First-principles data

## InGeTe2 in R-3m, +1.5% biaxial strain in the (0001) plane
DFT-PBEsol results
strain normal to the (0001) plane: -1.932 %

## In5AlAs2Sb4 in P3m1, #156, +2% biaxial strain in the (0001) plane
DFT (r2SCAN) results
volume: 32.9 Å³/atom

## MgScCu4 in F-43m, #216, -1% uniaxial strain along [111]
hybrid DFT (HSE06) results
remark: without LO-TO splitting
top optical phonon: 286 cm-1

## TiAl4 in I4/m
r²SCAN+SOC results
density of states within about 0.2 eV of the Fermi level: 0.611 states/eV per atom

## SrCuIn2Sn in I4mm, #107
DFT (r2SCAN) results
resistivity from phonons at 300 K (in the basal plane): 10.47 μΩ cm
resistivity from phonons at 300 K (along c): 37.91 μΩ cm
electron-phonon coupling constant λ: 0.260
electrons' mean free path at 300 K: 17.43 nm

## LaAlIn2O6 in R-3, #148
DFT (r2SCAN) results
volume: 13.9 Å³/atom

## PdTeSe in P21/m
DFT-PBEsol results
energy of formation: -0.34 eV/atom

## V3NbN4 in Pmm2, #25, on the lattice of Ta3NbN4
DFT-PBEsol results
mean distance to the nearest neighbour: 2.191 Å
mean distance from the V site to its 6 nearest neighbours: 2.204 Å

## NbRu3 in Pmm2
MS0 results
remark: doubtful: it includes the strain energy of another functional's geometry
energy relative to the P63/mmc structure: 65.66 meV/atom

## ScInS2 in R-3m, #166
TM results
calculated smallest direct gap: 1.359 eV

## Cu2Al in P-3m1
SevenNet-l3i5 (machine-learned potential) results
energy of formation: -0.21 eV/atom
observed: Cu2Al (phase not stated): formation enthalpy = -16.5 kcal/mol, or -0.239 eV/atom (298 K)

## Ba3HgN2O in P4/mmm
hybrid DFT (HSE06) results
remark: without LO-TO splitting
top optical phonon: 586 cm-1

## Mo2VRh in P4/mmm
DFT-PBEsol results
resistivity times mean free path, ρλ (mean over directions): 7.864 10⁻¹⁶ Ω m²
resistivity times mean free path, ρλ (in the basal plane): 7.628 10⁻¹⁶ Ω m²
resistivity times mean free path, ρλ (along c): 8.383 10⁻¹⁶ Ω m²
Poisson's ratio (Hill average): 0.377
longitudinal speed of sound in a polycrystal: 5.932 km/s
transverse speed of sound in a polycrystal: 2.638 km/s

## rock-salt SrO, -2.4% biaxial strain in the (110) plane
rigid-ion Morse (force field) results
volume: 16.5 Å³/atom
observed: unstrained SrO (Fm-3m): volume = 14.99 Å³/atom (diffraction)

## ordered WGe0.5Si1.5 in Cm, #8
DFT-PBEsol results
volume: 13.7 Å³/atom

## LaPbSbO6 in P312, #149, at 5 GPa
G0W0+BSE results
refractive index at 589 nm with excitons: 1.986

## PNO in I212121
PBEsol+D3 results
volume: 11.8 Å³/atom

## CdSn2I4Br2 in C2/m, #12
DFT (LDA) results
remark: doubtful: it includes the strain energy of another functional's geometry
energy of formation: -0.89 eV/atom

## LaW2Al4 in I4/mmm, #139
optB88-vdW results
energy of formation: -0.21 eV/atom

## KBa2SbO in P4/mmm, #123
DFT-PBEsol results
shear modulus (Hill average): 27.54 GPa
Young's modulus (Hill average): 67.50 GPa
elastic constant C11: 80.72 GPa
elastic constant C12: 29.46 GPa
elastic constant C13: 17.55 GPa

## SrCa2Al in P4/mmm, #123
HSE12s results
volume: 37.7 Å³/atom

## ordered Ga0.25Al0.25In0.5As in P2/m, #10
hybrid DFT (HSE06) results
energy of formation: -0.07 eV/atom

## KAg3SnSe4 in P-43m, #215
DFT (r2SCAN) results
energy of formation: -0.39 eV/atom

## MoCu in P4/mmm, #123
DFT-PBEsol results
bulk modulus: 222 GPa